We ran GGA-PBEsol on ScNi3Ga2 (space group P63/mmc) (-3% uniaxial strain along [0001]) and found that its atomic volume is 13.0 Å³/atom.
When GaTi$_{3}$ (space group I4/mmm) (+2% biaxial strain in the (001) plane) is calculated with GGA-PBEsol, the atomic volume is 16.0 Å³/atom. In experiments on unstrained GaTi3 (P63/mmc), the volume is 16.54 Å³/atom (diffraction).
We ran BEEF-vdW on ZrHfSnSe6 (space group P3m1) and found that its atomic volume is 28.5 Å³/atom.
When BeCd$_{2}$Te$_{3}$ (space group Cmc2$_{1}$) is calculated with LDA, the atomic volume is 28.3 Å³/atom.
We ran PET-OMAD-S (machine-learned potential) on AgAu$_{8}$ (space group I4/mmm) and found that its atomic volume is 16.9 Å³/atom.
We ran r²SCAN on Au$_{4}$K$_{4}$PbSn (space group C2) and found that its atomic volume is 30.2 Å³/atom.
We ran MS0 on ZrNi2Cu (space group I4/mmm) and found that its atomic volume is 13.1 Å³/atom.
We ran GGA-PBEsol on Cu$_{8}$Sn$_{3}$ (space group C2/m) and found that its atomic volume is 14.2 Å³/atom.
When CoGa$_{5}$U (space group P4/mmm) (+1.5% biaxial strain in the (001) plane) is calculated with GGA-PBEsol, the atomic volume is 16.8 Å³/atom. In experiments on unstrained CoGa5U (P4/mmm), the volume is 17.24 Å³/atom (diffraction).
When InNi$_{2}$Sn (space group Ama2) (at 4 GPa) is calculated with HSE, the atomic volume is 15.6 Å³/atom.
When Au6InSn (space group Cmmm) is calculated with GGA-PBEsol, the atomic volume is 18.7 Å³/atom.
We ran SevenNet-l3i5 (machine-learned potential) on URhGa5 (space group P4/mmm) and found that its atomic volume is 18.2 Å³/atom.
We ran SevenNet-0 (machine-learned potential) on CaCu3Si2 (space group P63/mmc) and found that its atomic volume is 15.7 Å³/atom.
We ran HSE on Ag$_{2}$GeS$_{3}$ (space group Cmc2$_{1}$) (+2.4% biaxial strain in the (100) plane) and found that its atomic volume is 23.1 Å³/atom. As measured, unstrained Ag2GeS3 (Cmc21) has a volume of 22.06 Å³/atom (diffraction).
We ran vdW-DF-cx on S$_{2}$Se$_{2}$Te$_{2}$W$_{3}$ (space group P3m1) (-2% biaxial strain in the (0001) plane) and found that its atomic volume is 20.9 Å³/atom.
We ran r²SCAN on AsMoO$_{2}$Sr (space group P4/mmm) and found that its atomic volume is 16.5 Å³/atom.
We ran HSE on CdN$_{2}$Zr (space group I4$_{1}$/amd) and found that its atomic volume is 12.9 Å³/atom.
When Au$_{2}$CdGeTe$_{4}$ (space group Amm2) is calculated with GGA-PBEsol, the atomic volume is 31.1 Å³/atom.
We ran PET-OMAD-S (machine-learned potential) on kyanite (Al$_{2}$O$_{5}$Si) (-1.6% uniaxial strain along [100]) and found that its atomic volume is 9.2 Å³/atom. When unstrained Al2O5Si (P-1) is measured, the volume is 9.19 Å³/atom (diffraction).
We ran r²SCAN on Au$_{2}$Ca$_{2}$Cu$_{3}$ (space group C2/m) (+1.2% uniaxial strain along [001]) and found that its atomic volume is 18.9 Å³/atom.
When h-ZrRuP (space group P-62m) (-0.5% biaxial strain in the (11-20) plane) is calculated with r²SCAN, the atomic volume is 15.1 Å³/atom.
When mu-Co$_{7}$Nb$_{6}$ (at 5 GPa) is calculated with PET-OMat-S (machine-learned potential), the atomic volume is 13.4 Å³/atom.
We ran PET-OMAD-S+D3(BJ) (machine-learned potential) on BrCClY$_{2}$ (space group Cm) (Cm order) and found that its atomic volume is 21.2 Å³/atom.
We ran MACE-MPA-0 (machine-learned potential) on AgK$_{5}$O$_{2}$Te (space group P4/mmm) and found that its atomic volume is 31.0 Å³/atom.